First-principles data

When Hf3MoZr2C2N4 (Amm2) is calculated with HSE06 (remark: doubtful), the spin polarization near the Fermi level is -14.05 %. When Ti3Mg2 (R-3m) (-0.8% biaxial strain in the (0001) plane) is calculated with PBEsol (remark: without LO-TO splitting), the highest-frequency Γ mode without LO–TO splitting is 313 cm-1. We ran PBEsol+D3(BJ) on Cs2RbTlCl4 (I4/mmm) (ε = +2% along [001], all other strain components zero) and found that its calculated bandgap energy is 3.85 eV. We ran HSE06 on Nd3SiN (Pm-3m) (remark: doubtful: the cell isn't fully relaxed) and found that its net magnetization is 2.07 Bohr magnetons per atom. We ran HSE06 on LiLuS2 (P-3m1) and found that its calculated bandgap energy is 2.96 eV. We ran optB88-vdW on AgIn2Sn (Cm) (remark: doubtful) and found that its density of electronic states g(E) within roughly 0.2 eV on either side of the Fermi level is 0.416 states/eV per atom. When Ni6Zn2N (P4/mmm) is calculated with PBEsol, the electron-phonon resistivity at 300 K is 54.3 uOhm cm. We ran LDA on Na3As (sodium arsenide) (Pm-3m) (remark: doubtful: the gap is so narrow that the bands may be inverted) and found that its directional harmonic mean hole mass ⟨1/mh*⟩⁻¹ is 1.199 m_0. When NaHgBiS4 (I-4) is calculated with PET-MAD-S 1.6+D3(BJ) (machine-learned potential), the atomic volume is 29.4 Å³/atom. We ran r2SCAN on Sc2P (P4/nmm) and found that its atomic volume is 18.5 Å³/atom. We ran HSE06 on RbPtO6Br (P312) (in the unit cell of RbPtO6I) and found that its calculated lowest direct band-gap energy E_dir is 2.671 eV. We ran r2SCAN on Hg4Zn4Se3S5 (P1) and found that its atomic volume is 23.7 Å³/atom. When NaLi7O4 (Imm2) is calculated with MACE-MPA-0+D3(BJ) (machine-learned potential), the E_form is -1.86 eV atom⁻¹. We ran r2SCAN+rVV10 on KTlGeCl6 (F-43m) (remark: doubtful) and found that its directional harmonic mean hole mass ⟨1/mh*⟩⁻¹ is 1.395 m_0. We ran PET-OMat-S (machine-learned potential) on TiBiS2 (P-6m2) (+3.6% [11-20]/[0001] shear strain) and found that its energy relative to the unstrained structure is 1.149 meV atom⁻¹ and its shearing stress is 0.487 GPa. We ran LDA on Sc8Zr2ZnHg (I4/mmm) and found that its density of electronic states g(E) within roughly 0.4 eV on either side of the Fermi level is 1.305 states/eV per atom. We ran TPSS on SnHf2SiO8 (Immm) and found that its calculated bandgap energy is 2.27 eV. Experimentally, unstrained AlN (P63mc) has a volume of 10.43 Å³/atom (diffraction). When AlN (aluminum nitride) (R3m) (+1.6% [0001] uniaxial strain) is calculated with rSCAN, the atomic volume is 10.5 Å³/atom. We ran PBEsol on stannite-type Cu2HgGeTe4 and found that its lowest optical-branch frequency at the BZ center (negative for an imaginary mode) is 35.88 cm-1. When Ir3ZnGa2 (P4/mmm) is calculated with PBEsol, the compression modulus is 245 GPa. We ran LDA on Ti2CuAl (P4/mmm) and found that its density of electronic states g(E) within roughly 0.2 eV on either side of the Fermi level is 1.082 states/eV per atom and its Fermi-surface average of vF is 3.151 10⁵ m/s. We ran HISS+SOC on AgHg2GaS4 (I-42m) ((001) biaxial strain, ε = +2%) and found that its calculated lowest direct band-gap energy E_dir is 1.687 eV, its energy relative to the unstrained structure is 3.430 meV atom⁻¹ and its mean in-plane normal stress in the tension-positive convention is 1.160 GPa. We ran LDA on In3GaAlN5 (R3m) and found that its atomic volume is 13.3 Å³/atom. When LiScAlBiO6 (R3) (-1.5% uniaxial strain along [1-100]) is calculated with DD-r2SCANH, the calculated bandgap energy is 3.55 eV.